AuMgCuZn in F-43m, on the lattice of AuAgCuZn | HSEsol | density of states within about 0.2 eV of the Fermi level 0.224 states/eV per atom | mean Fermi velocity 14.71 10⁵ m/s
CaMgCd2O4 in Cmmm | LDA (remark: doubtful) | hole mass (harmonic mean over directions) 0.689 m_e
TlTeS in Cmcm, at 4.5 GPa | rMGGAC (remark: doubtful) | density of states within about 0.2 eV of the Fermi level 0.298 states/eV per atom
CsIn2ClBr2 in #139 | GW (G₀W₀@r2SCAN) | theoretical band gap 3.52 eV
CsNa2Bi in #59, 1.5 GPa | r2SCAN+SOC | volume 32.0 Å³ per atom
BaCaS2 in #194 | HSE06 | lowest optical phonon at the zone centre (negative if imaginary) 59.18 cm⁻¹
CaLa2InN in #123 | r2SCAN+SOC | volume 26.1 Å³ per atom
Hf2TaMoC4 in #139 | PET-OMat-S (machine-learned potential) (remark: without LO-TO splitting) | top optical phonon 678 cm⁻¹
FeAu3 in Pmmn, on the lattice of TaAu3 | HSE06 | net moment 0.89 μB per atom [observed: unstrained FeAu3 (alloy, Fm-3m): saturation moment per atom = 0.725 μB]
LaIrGeN in #129 | PBEsol | volume 17.1 Å³ per atom
BaLa2HfO6 in #146 | PBEsol | lowest optical phonon at the zone centre (negative if imaginary) 82.13 cm⁻¹ | mean electronic relative permittivity 4.431 | long-wavelength refractive index (mean over directions) 2.105 | birefringence (extraordinary less ordinary index) -0.067
BeAg2GeTe3Se in #1 | HSE06 | volume 27.2 Å³ per atom
Cs3Au3P2 in #166 | r2SCAN | theoretical smallest direct gap 1.534 eV
Ra2ZnTeO6 in Fm-3m | HSE06 | volume 14.1 Å³ per atom
Al6N2P2SbAs in #1 | PBEsol | volume 17.7 Å³ per atom
CaNiC in P42/mmc, on the lattice of CaNiN | HSE06 | density of states within about 0.2 eV of the Fermi level 0.287 states/eV per atom | spin polarisation near the Fermi level 1.79 % | largest spin moment on one atom 0.106 μB
CrMn2Ni in #123, uniaxial strain ∥ [100]: +0.75% | PET-OMat-S (machine-learned potential) (remark: without LO-TO splitting) | top optical phonon 257 cm⁻¹
KNa2Bi in #225 | SCAN | volume 30.2 Å³ per atom
Cd2Mg3ZnO6 in #1 | r2SCAN | elastic Debye temperature 388.8 K
selenium dioxide in #43 | r2SCAN | mean electronic relative permittivity 4.674 | long-wavelength refractive index (mean over directions) 2.162 [observed: SeO2 (P42/mbc): refractive index = 1.76 (at 589 nm)]
beryllium peroxide in #205 | r2SCAN | static permittivity 15.2
LaAl2C2 in #164 | r2SCAN | resistivity from phonons at 300 K (in the basal plane) 17.64 μΩ cm | resistivity from phonons at 300 K (along c) 241.0 μΩ cm | electron-phonon coupling constant λ 0.447 | electrons' mean free path at 300 K 6.949 nm
FeSb2 in I4/mcm | AM05 | density of states within about 0.2 eV of the Fermi level 0.988 states/eV per atom | spin polarisation near the Fermi level -43.81 % | largest spin moment on one atom 1.877 μB
LiTaN2 in #122 | revTPSS | mean electron mass 0.49 electron masses
Hf3S2Se3Te in #156 | HSE06 | density of states within about 0.2 eV of the Fermi level 0.121 states/eV per atom
AlB2-type MgB2 in P6/mmm, +1.5% shear strain between [1-100] and [11-20] | PBEsol (remark: without LO-TO splitting) | top optical phonon 692 cm⁻¹
TaIr in Cmcm | r2SCAN+rVV10 | volume 16.2 Å³ per atom [observed: TaIr (Pmma): volume = 15.47 Å³/atom (diffraction)]
CoAl7 in #225, lattice parameters set to CoPd7 values | PBEsol | net moment 0.00 μB per atom
YCu3As2 in #164 | PBEsol+SOC | density of states within about 0.2 eV of the Fermi level 0.090 states/eV per atom
Zn2Zr3O8 in #12 | PBE0 | theoretical band gap 5.82 eV
CdZn3Te4 in Amm2 | PET-MAD-S 1.6 (machine-learned potential) | volume 30.1 Å³ per atom
CsK2I3 in #164 | vdW-DF | energy of formation -2.00 eV per atom